First-principles data

| crystal | space group | case | method | remark | result | experiment |
|---|---|---|---|---|---|---|
| AuSb$_2$S$_2$ | P2$_1$/m, monoclinic | - | HSE06 with spin–orbit coupling | - | intrinsic thermopower at 300 K 2 uV/K; intrinsic thermopower at 600 K 3 uV/K; intrinsic thermopower at 900 K 5 uV/K | - |
| cristobalite-like GeSe$_2$ | I$\bar{4}$2d, tetragonal | - | r2SCAN and r2SCAN+rVV10 | signs depend on the cell's orientation | electro-optic tensor element r$_{41}$ -7.10 pm/V; electro-optic tensor element r$_{63}$ -5.63 pm/V | - |
| SnCaBa$_2$S$_4$ | P2/m, monoclinic | - | r2SCAN with spin–orbit coupling | - | intrinsic thermopower at 900 K -412 uV/K | - |
| NaSb$_3$F$_{10}$ | P6$_3$, hexagonal | - | r2SCAN meta-GGA | signs depend on the cell's orientation | piezoelectric polarisation per unit strain, e$_{14}$ 0.04 C/m2; piezoelectric polarisation per unit strain, e$_{15}$ -0.25 C/m2; piezoelectric polarisation per unit strain, e$_{31}$ -0.10 C/m2; piezoelectric polarisation per unit strain, e$_{33}$ -0.65 C/m2 | - |
| Ag2PdCr2S6 | C2/m | at 600 K | r2SCAN meta-GGA | - | frequency below which phonons contribute 50% of κ$_L$ 92 cm⁻¹; frequency below which phonons contribute 90% of κ$_L$ 170 cm⁻¹ | - |
| Sn$_2$S$_3$ | P2$_1$/m, monoclinic | at 300 K | r2SCAN+rVV10 | - | median group velocity of heat-carrying phonons along the direction of lowest thermal conductivity 1.5 km s⁻¹; median relaxation time τ of the heat carriers in the most thermally resistive direction 52 ps | - |
| MgNb2O6 | C2/m | - | r2SCAN meta-GGA | has imaginary modes; without LO-TO splitting | highest optical phonon frequency at Γ 870 cm⁻¹ | MgNb2O6 (Pbcn): highest zone-centre phonon = 906.8 cm⁻¹ (powder, doped, Raman) |
| BaMoO$_6$Se | P2$_1$/c, monoclinic | - | r2SCAN meta-GGA | - | ε$_∞$ 3.75; lattice contribution to the static dielectric constant 9.05; refractive index (RI) 1.94; refractive index anisotropy (Δn) 0.159; sub-bandgap reflectance 0.102; α$_e$ 15.3 Å³ per formula unit | - |
| Bi$_4$CaO$_9$ | P2/c, monoclinic | electron carriers | r2SCAN with spin–orbit coupling | - | maximum PF/τ at 300 K 5.8 ×10¹⁰ W/(m K² s); maximum PF/τ at 600 K 13 ×10¹⁰ W/(m K² s); maximum PF/τ at 900 K 18 ×10¹⁰ W/(m K² s) | - |
| AgCu$_3$ | P4/mmm, tetragonal | - | r2SCAN meta-GGA | - | ħω_max 30 meV | - |
| CdMgTe$_2$ | I$\bar{4}$2d, tetragonal | Mg 2p3/2 core-level photoemission | HSE06 hybrid DFT | - | binding energy with respect to the top of the valence band 49.45 eV | - |
| Ga$_2$Ca$_3$P$_4$ | Pnnm, orthorhombic | at 300 K | r2SCAN meta-GGA | - | lattice thermal conductivity (κ$_l$) along [100] 2.4 W/(m K); κ$_{lat}$ (b axis) 2.6 W/(m K); κ$_L$,c 5.8 W/(m K) | - |